Computed values

Crystal & Space group & System & Functional & Remark & Result & measured \\
\hline
GeSbTe3 & P21/m & +2.25% shear strain between [010] and [100] & LDA & doubtful & D(E) averaged from about 0.2 eV below to about 0.2 eV above E$_{F}$ 0.572 states/eV per atom & - \\
barium disilicide & P6/mmm & - & rev-vdW-DF2 & - & D(E) averaged from about 0.2 eV below to about 0.2 eV above E$_{F}$ 0.618 states/eV per atom; Fermi-surface average of v$_{F}$ 5.318 10⁵ m/s & - \\
Lu$_{5}$Ru$_{4}$In & P4/mmm & lattice fixed to that of Sc$_{5}$Ru$_{4}$In & PBEsol & - & D(E) averaged from about 0.2 eV below to about 0.2 eV above E$_{F}$ 0.602 states/eV per atom; shear modulus (VRH average) 68.43 GPa; modulus of elasticity (Hill average) 182.4 GPa; elastic stiffness constant C$_{11}$ 282.1 GPa; elastic stiffness constant C$_{12}$ 140.8 GPa; elastic stiffness constant C$_{13}$ 143.5 GPa & - \\
Ti$_{2}$WCr$_{2}$Mo & C2/m & lattice fixed to that of Zr$_{2}$WCr$_{2}$Mo & rVV10 & - & D(E) averaged from about 0.2 eV below to about 0.2 eV above E$_{F}$ 0.625 states/eV per atom & - \\
MoNi3 & Pmmn & - & SOGGA11 & - & D(E) averaged from about 0.2 eV below to about 0.2 eV above E$_{F}$ 0.817 states/eV per atom & - \\
Au$_{3}$AgIn$_{5}$ & I$\bar{4}$m2 & - & SCAN+rVV10 & - & D(E) averaged from about 0.2 eV below to about 0.2 eV above E$_{F}$ 0.322 states/eV per atom & - \\
TiW2TaC4 & C2/m & - & r2SCAN & - & D(E) averaged from about 0.2 eV below to about 0.2 eV above E$_{F}$ 0.249 states/eV per atom & - \\
rhombohedral chromium(III) selenide & - & - & PBEsol & - & D(E) averaged from about 0.2 eV below to about 0.2 eV above E$_{F}$ 0.225 states/eV per atom; spin polarisation in the vicinity of the Fermi level 91.53 %; largest local spin magnetic moment μ$_{spin}$ 2.812 μB & ordered moment = 2.6 μB (for Cr, 6.5 K, quoted from the magnetic structure study of Adachi et al.) \\